DFT results

1. AlBiBr6 [P-1]: PBE mean atomic volume 40.2 Å3/atom
2. Cu3HgS3 [Pm]: r2SCAN mean atomic volume 19.6 Å3/atom
3. AlMoCl6 [P-1]: r²SCAN+rVV10 mean atomic volume 22.4 Å3/atom
4. CeHf2O6 [P42/mnm]: PBE mean atomic volume 13.9 Å3/atom
5. ScOCl [R-3m]: r²SCAN+rVV10 mean atomic volume 16.2 Å3/atom
6. RhPS [Pmn21]: r2SCAN mean atomic volume 15.5 Å3/atom
7. Cs2Se4Si [C2/m]: PBE mean atomic volume 38.4 Å3/atom [observed: volume = 35.12 Å³/atom (298 K, diffraction)]
8. BaYCuTeSe2 [Cmcm]: HSE06 mean atomic volume 28.7 Å3/atom
9. Cd7Cs2Te8 [P1]: r²SCAN+rVV10 mean atomic volume 35.7 Å3/atom
10. Se4SnSr3 [Fmm2]: r²SCAN+rVV10 mean atomic volume 30.0 Å3/atom
11. F3FrRa [R-3c]: r²SCAN+rVV10 mean atomic volume 26.3 Å3/atom
12. CsSrBr3 [Cmcm]: r2SCAN mean atomic volume 39.6 Å3/atom
13. KBi [P21/c]: r²SCAN+rVV10 mean atomic volume 40.0 Å3/atom
14. Al2La2NiY4 [Immm]: r2SCAN mean atomic volume 27.9 Å3/atom
15. LuPt2Sc [Fm-3m]: PBE mean atomic volume 19.1 Å3/atom
16. BaNiO3 [Pm-3m]: r²SCAN+U mean atomic volume 12.5 Å3/atom [observed: BaNiO3 (P63mc): volume = 13.20 Å³/atom (diffraction)]
17. Fe5N4 [R3m]: r2SCAN mean atomic volume 11.0 Å3/atom
18. BiErLi2Te4 [R-3m]: optB86b-vdW mean atomic volume 28.4 Å3/atom
19. Ba3CdHf4O12 [Amm2]: HSE06 mean atomic volume 14.1 Å3/atom
20. CoS (cobalt(II) sulfide) [Fm-3m]: r2SCAN mean atomic volume 16.2 Å3/atom [observed: CoS (P63/mmc): volume = 12.66 Å³/atom (diffraction)]
21. BH7Mg2 [R-3m]: r2SCAN mean atomic volume 9.0 Å3/atom
22. Rb2NaMoF6 [Fm-3m]: PBE mean atomic volume 16.9 Å3/atom [observed: volume = 16.08 Å³/atom (diffraction)]
23. ReRhTi2 [Pm-3m]: r2SCAN mean atomic volume 14.8 Å3/atom
24. Ge3Pa [Pm-3m]: r2SCAN mean atomic volume 19.2 Å3/atom